[PBE] LuScN₂ (lutetium scandium nitride) (C2/m, No. 12): volume = 12.5 Å³/atom
[r²SCAN] ordered In₀.₂₅Ga₀.₇₅P₀.₇₅As₀.₂₅ (Amm2, No. 38): volume = 22.2 Å³/atom
[PBEsol] ThCr2Si2-type BaPd₂As₂ (I4/mmm, No. 139): volume = 20.9 Å³/atom
[rev-vdW-DF2] SnPbSeTe (Pmn2₁, No. 31): volume = 30.9 Å³/atom
[PBEsol] Ta2O5 (Pmm2), +1.5% uniaxial strain along [010]: volume = 12.5 Å³/atom; vs experimental value: unstrained Ta2O5 (Pmmm): volume 12.73 Å³/atom (diffraction)
[PBEsol] ordered CuGa₀.₅In₀.₅Se₂ (I-4, No. 82), biaxially strained by -2.4% in the (001) plane: volume = 22.3 Å³/atom
[MACE-MPA-0 (machine-learned potential)] Ta₂MoCo₉ intermetallic (R3m, No. 160): volume = 12.0 Å³/atom
[LDA] Cu2NBr (C2): volume = 15.2 Å³/atom